Calculated properties

r2SCAN gives monoclinic Mg$_5$Ga$_2$Se$_8$ (No. 3) a net magnetization of 0.00 μ_B/atom.
r²SCAN+rVV10 predicts that orthorhombic CsRbSn$_2$I$_5$Br (No. 26) has a G of 7 GPa and a Young modulus of 18 GPa.
r2SCAN predicts that the (112) facet of tetragonal Zr$_4$Sb$_2$O (No. 139) has a surface energy of 0.83 J/m2.
r²SCAN+rVV10 gives orthorhombic Ba$_2$AgO$_3$ (No. 71) a ρ of 6.66 g/cm³, a decomposition energy ΔE$_d$ (compound minus competing phases) of -45 meV/atom and an atomisation energy per atom of 4.80 eV/atom.
r2SCAN gives BaPa3N3Te (P4/nmm) a ΔH$_f$ of -1.55 eV/atom.
r²SCAN+rVV10 gives monoclinic Cu$_3$Hg$_2$Be$_2$Ga$_3$Te$_{10}$ (No. 5) a volume of 27.3 Å3/atom.
r²SCAN+rVV10 gives rhombohedral Bi$_3$IrSi$_4$Te$_{12}$ (No. 146) a volume of 31.7 Å3/atom.
HSE06 with spin-orbit coupling where it matters, at 300 K predicts that orthorhombic magnesium silicon nitride (No. 33) has an electron density-of-states effective mass (HSE06) of 0.36 m₀.
r2SCAN predicts that monoclinic Y$_2$C$_2$Te (No. 12) has a ΔH$_f$ of -0.93 eV/atom.
HSE06 gives Mg3Ga2Te4O18 (R32) a calculated band gap of 3.89 eV.
HSE06 predicts that double perovskite Sr$_2$InSbO$_6$ has a calculated smallest direct band-gap energy E$_g$,dir of 3.61 eV. In experiments on it, the band gap is 4.2 eV (powder, diffuse reflectance).
r2SCAN predicts that orthorhombic YZr$_2$V$_3$N$_3$ (No. 25) has a volume of 13.5 Å3/atom.
r2SCAN predicts that the (21$\bar{3}$1) facet of hexagonal SmMgCu (No. 189) has a surface energy of 1.11 J/m2.
HSE06 gives SiSe2 (I41/a) a calculated band gap of 3.31 eV. Experimentally, SiSe2 (phase not stated) has a band gap of 2.4 eV.
r2SCAN predicts that monoclinic UPt$_7$Ag$_2$ (No. 12) has a maximum local magnetic moment of 1.04 Bohr magnetons, a volume magnetization μ$_{0M}$ of 0.00 T, a magnitude of the spin polarization at the Fermi level of 0.00 % and a lowest energy among non-FM spin configurations, referenced to FM of -6 meV per magnetic atom.
r²SCAN0 gives anatase-type zirconium dioxide (No. 141) a ΔH$_f$ of -3.78 eV/atom. In experiments on ZrO2 (monoclinic, P21/c), the formation enthalpy is -1094.3 kJ/mol (298 K).